Computed values

Compound	Symmetry	Case	Functional	Remark	Result	expt.
ordered W0.5Mo0.5S2	P-3m1, No. 164	vanadium-for-molybdenum substitution, 1 in 8	PET-OMat-S+D3(BJ) (machine-learned potential)	-	substitution energy -0.06 eV	-
KO	P-62m	Cl substituting for O (site 1 of 2), 1 in 18	PBE	-	lattice constant a 7.175 Å; lattice constant c 5.434 Å; mean distance from the doped site to its nearest neighbour 2.913 Å; change in volume per atom 7.075 %	-
PtFeCo6	Fm-3m	-	PBEsol	-	energy of formation 0.00 eV/atom	-
hexagonal La2O3	P-3m1	under +1.5% of biaxial strain in the (0001) plane	PBEsol	-	lattice constant a 3.963 Å; lattice constant c 5.941 Å	unstrained La2O3 (hP5, P-3m1): a = 3.94 Å
sulvanite Cu3NbSe4	P-43m	Re substituting for Nb, 1 in 4	B3LYP	doubtful	calculated widest gap near the Fermi level 1.628 eV	Cu3NbSe4 (P-43m): optical gap 2.17 eV (from a Tauc plot for direct transitions, at an unstated temperature, by diffuse reflectance, on a powder)
indium(III) phosphide	-	(110)-oriented film, about 8 Å thick, with Sb for the outermost P	HSE06	-	ionization energy 4.67 eV	-
indium monotelluride	P63/mmc, No. 194	freestanding sheet, 3 layers	PBEsol+D3	-	electron affinity 4.04 eV	-
Bi3SbSe2Te4	Cm, No. 8	-	PET-OMAD-S+D3(BJ) (machine-learned potential)	-	lowest optical phonon at the zone centre (negative if imaginary) 36.58 cm⁻¹	-
TiIrSi2	Pmc21, No. 26	(010) facet, 9.3 Å film	vdW-DF-cx	doubtful: it includes the strain energy of another functional's geometry	surface energy 2.10 J/m2	-
Sn2SSe	Pmn21	(100) surface, 4.1 Å film	RPBE	doubtful: it includes the strain energy of another functional's geometry	surface energy 0.01 J/m2	-
δ′-niobium mononitride	-	neutral vacant nitrogen site, 36-atom cell, N-rich	SevenNet-l3i5 (machine-learned potential)	-	defect formation energy 1.88 eV	-
MoSi2-type FeAl2	I4/mmm	(110) surface, 6.3 Å film	LDA	doubtful	work function 4.64 eV	-
ordered Hf0.5Zr0.5O2	P21, No. 4	(001) facet, 10.6 Å film	PBE	-	electron affinity 1.63 eV	-
Ru2RhCoAl4	P4/mmm	-	SevenNet-0 (machine-learned potential)	-	elastic constant C44 65.49 GPa	-
RuIr2	P-3m1, No. 164	-	PBE	-	calculated band gap 0.00 eV	-
ordered Sn0.25Si0.75	C2, No. 5	neutral native tin interstitial, 32-atom cell	r²SCAN	-	density of states within about 0.4 eV of the Fermi level 0.212 states/eV per atom	-
YScInN3	Pmmm	-	MACE-MPA-0 (machine-learned potential)	-	energy of formation -1.11 eV/atom	-
gold	Fm-3m, No. 225	(001) facet, 6.1 Å film	optB88-vdW	-	work function 5.48 eV	work function 5.47 eV (fcc, single crystal, (001) face)
Hg4TiGeSe8	C2, No. 5	-	SevenNet-0 (machine-learned potential)	-	energy of formation -0.39 eV/atom	-
ordered Ge0.5SiSn0.5C	P3m1, No. 156	-	TPSS	-	density of states within about 0.4 eV of the Fermi level 0.123 states/eV per atom	-
bismuth telluride chloride	P63mc, No. 186	neutral interstitial lithium atom, under -1% of biaxial strain in the (0001) plane (on the ordered crystal's own axes), 24-atom cell, from the pure elements	r²SCAN+rVV10	doubtful: it includes the strain energy of another functional's geometry	defect formation energy -0.92 eV	-
2H-WSSe	-	freestanding sheet, 3 layers	HSE06	doubtful	electron affinity 3.27 eV	-
PbCdI4	R-3m, No. 166	neutral vacant cadmium site, 24-atom cell	PBE+D3(BJ)	doubtful: the moment doesn't fit the electron count, so bands are partly filled on this k-mesh	net spin moment of the cell 1.852 μB; largest spin moment on one atom 0.175 μB	-
ordered Ba0.5Sr0.5Zr0.5Ti0.5O3	F-43m, No. 216	-	r²SCAN	-	mean electronic relative permittivity 4.968; long-wavelength refractive index (mean over directions) 2.229; birefringence (extraordinary less ordinary index) 0.000	-